{"formula": "anti-CdI2-type Ta2C", "case": "shear strain of +1.12% between the [1-100] and [0001] directions", "xc": "LDA", "remark": "doubtful: the k-mesh, or the interpolation on it, may be too coarse", "density of states within about 0.2 eV of the Fermi level [states/eV per atom]": 0.250}
{"formula": "C20H14N2O8", "sg": "P-1", "xc": "DD-RSH-CAM", "calculated band gap [eV]": 4.03}
{"formula": "SnWO5", "sg": "C2", "case": "under uniaxial strain of +2% in the [010] direction", "xc": "optPBE-vdW", "hole mass (harmonic mean over directions) [m_e]": 3.171}
{"formula": "SnHBr3", "sg": "P63", "xc": "HSE06+D3(BJ)", "calculated band gap [eV]": 4.39}
{"formula": "IrN2", "sg": "P21/c", "case": "(100) biaxial strain, ε = -2.25%", "xc": "GGA-PBEsol", "remark": "doubtful", "hole mass (harmonic mean over directions) [m_e]": 0.434}
{"formula": "GdH3", "sg": "P63/mmc", "case": "(0001) biaxial strain, ε = -2%", "xc": "r²SCAN", "volume [Å³ per atom]": 9.7, "observed": "unstrained GdH3 (P-3c1): volume = 10.13 Å³/atom (diffraction)"}
{"formula": "GaBPAs", "sg": "R3m", "case": "(0001) biaxial strain, ε = -1.2%", "xc": "HSE", "lowest optical phonon at the zone centre (negative if imaginary) [cm⁻¹]": 106.1}
{"formula": "Hf4Pt2In5", "sg": "P2/m", "xc": "PET-MAD-S 1.6 (machine-learned potential)", "formation energy [eV per atom]": -0.57}
{"formula": "CdHg2S2Se", "sg": "R3m", "xc": "GGA-PBEsol", "bulk modulus [GPa]": 57}
{"formula": "Sc4GeTe3", "sg": "Pm-3m", "case": "(001) biaxial strain, ε = +2%", "xc": "WC", "volume [Å³ per atom]": 24.6}
{"formula": "WSiC2", "sg": "R3m", "xc": "GGA-PBEsol", "density of states within about 0.2 eV of the Fermi level [states/eV per atom]": 0.411, "mean Fermi velocity [10⁵ m/s]": 3.433}
{"formula": "TaNi7", "sg": "Fm-3m", "xc": "r²SCAN", "remark": "doubtful", "volume [Å³ per atom]": 11.3}